Computed values

Formula & Symmetry & Functional & Remark & Result & lab value \\
\hline
hcp Co & P63/mmc & r2SCAN & - & maximum atomic magnetic moment μ$_{max}$ 1.89 Bohr magnetons; volume magnetization μ$_{0M}$ 1.92 T; magnitude of the spin polarization at the Fermi level 68 %; E(lowest non-FM order) − E(FM) 141 meV per magnetic atom & ordered moment 1.71 μB (powder, for Co), saturation magnetisation 1.817 T (0 K) \\
osmium niobium molybdenum oxide (OsNb$_{8}$Mo$_{3}$O$_{32}$) & P1, no. 1 & r2SCAN & - & maximum atomic magnetic moment μ$_{max}$ 0.59 Bohr magnetons; volume magnetization μ$_{0M}$ 0.00 T; E(lowest non-FM order) − E(FM) -5 meV per magnetic atom & - \\
bismuth iron tin oxide (Bi$_{16}$FeSn$_{15}$O$_{56}$) & C2/m, no. 12 & PBEsol & the magnetic order is undecided & maximum atomic magnetic moment μ$_{max}$ 2.91 Bohr magnetons; volume magnetization μ$_{0M}$ 0.04 T & - \\
Ca2VO3 & P-3m1 & r2SCAN+U & - & maximum atomic magnetic moment μ$_{max}$ 2.22 Bohr magnetons; volume magnetization μ$_{0M}$ 0.00 T; E(lowest non-FM order) − E(FM) -101 meV per magnetic atom & - \\
chromium titanium oxide (CrTiO$_{4}$) & Cmmm, no. 65 & r2SCAN+U & - & maximum atomic magnetic moment μ$_{max}$ 1.94 Bohr magnetons; volume magnetization μ$_{0M}$ 0.39 T; magnitude of the spin polarization at the Fermi level 100 %; E(lowest non-FM order) − E(FM) 28 meV per magnetic atom & - \\
GeVTe$_{6}$ & C2/m, no. 12 & r2SCAN+rVV10 & - & maximum atomic magnetic moment μ$_{max}$ 1.42 Bohr magnetons; volume magnetization μ$_{0M}$ 0.00 T; E(lowest non-FM order) − E(FM) -4 meV per magnetic atom & - \\
copper platinum oxide (CuPtO$_{2}$) & Pmna, no. 53 & r2SCAN & - & maximum atomic magnetic moment μ$_{max}$ 0.58 Bohr magnetons; volume magnetization μ$_{0M}$ 0.00 T; E(lowest non-FM order) − E(FM) -33 meV per magnetic atom & - \\
niobium manganese silicide (NbMnSi) & P$\bar{6}$2m, no. 189 & r2SCAN & - & maximum atomic magnetic moment μ$_{max}$ 2.83 Bohr magnetons; volume magnetization μ$_{0M}$ 0.00 T; magnitude of the spin polarization at the Fermi level 0.00 %; E(lowest non-FM order) − E(FM) -78 meV per magnetic atom & - \\
La-Co-Pd compound La$_{6}$CoPd$_{2}$ & P$\bar{6}$2m, no. 189 & r2SCAN & - & maximum atomic magnetic moment μ$_{max}$ 0.82 Bohr magnetons; volume magnetization μ$_{0M}$ 0.00 T; magnitude of the spin polarization at the Fermi level 0.00 %; E(lowest non-FM order) − E(FM) -11 meV per magnetic atom & - \\
Sc-Fe compound ScFe$_{2}$ & Fd$\bar{3}$m, no. 227 & r2SCAN & - & maximum atomic magnetic moment μ$_{max}$ 2.46 Bohr magnetons; volume magnetization μ$_{0M}$ 0.89 T; magnitude of the spin polarization at the Fermi level 30 %; E(lowest non-FM order) − E(FM) 151 meV per magnetic atom & ScFe2 (P63/mmc): saturation moment per atom 0.7733 μB (powder, 4 K, magnetometry) \\
yttrium titanium germanide (YTiGe) & I4/mmm, no. 139 & r2SCAN+rVV10 & - & maximum atomic magnetic moment μ$_{max}$ 0.98 Bohr magnetons; volume magnetization μ$_{0M}$ 0.34 T; magnitude of the spin polarization at the Fermi level 40 %; E(lowest non-FM order) − E(FM) 21 meV per magnetic atom & - \\
strontium iron nitride (Sr$_{8}$Fe$_{3}$N$_{8}$) & C2/m, no. 12 & r2SCAN & the magnetic order is undecided & maximum atomic magnetic moment μ$_{max}$ 2.54 Bohr magnetons; volume magnetization μ$_{0M}$ 0.07 T; magnitude of the spin polarization at the Fermi level 100 %; E(lowest non-FM order) − E(FM) -4 meV per magnetic atom & - \\
Zr-Fe-Ni compound Zr$_{2}$Fe$_{3}$Ni$_{4}$ & C2/m, no. 12 & r2SCAN & the magnetic order is undecided & maximum atomic magnetic moment μ$_{max}$ 2.57 Bohr magnetons; volume magnetization μ$_{0M}$ 0.75 T; magnitude of the spin polarization at the Fermi level 33 %; E(lowest non-FM order) − E(FM) 4 meV per magnetic atom & - \\
LaGe (lanthanum monogermanide) & Pnma, no. 62 & r2SCAN & the magnetic order is undecided & maximum atomic magnetic moment μ$_{max}$ 0.10 Bohr magnetons; volume magnetization μ$_{0M}$ 0.07 T; magnitude of the spin polarization at the Fermi level 25 %; E(lowest non-FM order) − E(FM) 2 meV per magnetic atom & - \\
Ti-Mn-Co compound Ti$_{3}$MnCo$_{4}$ & R$\bar{3}$m, no. 166 & r2SCAN & - & maximum atomic magnetic moment μ$_{max}$ 3.52 Bohr magnetons; volume magnetization μ$_{0M}$ 0.77 T; magnitude of the spin polarization at the Fermi level 65 %; E(lowest non-FM order) − E(FM) 45 meV per magnetic atom & - \\
barium tungsten oxide (BaW$_{2}$O$_{6}$) & Cmcm, no. 63 & HSE06 & - & maximum atomic magnetic moment μ$_{max}$ 0.20 Bohr magnetons; volume magnetization μ$_{0M}$ 0.08 T & - \\